Simulation summary

Formula  Symmetry  Case  Theory  Remark  Highest phonon wavenumber at q = 0 (without LO–TO splitting) [cm⁻¹]  experiment
tetradymite-type Bi2SeTe2  R-3m  [11-20]–[1-100] shear strain: +1.8%  HSE06+D3(BJ)  without LO-TO splitting  162  Bi2SeTe2 (R-3m): highest zone-centre phonon = 155 cm⁻¹ (at 10 K, by Raman scattering, on a single crystal)
BrIPb  R-3m  under biaxial strain of -2% in the (0001) plane  LDA  without LO-TO splitting  148  -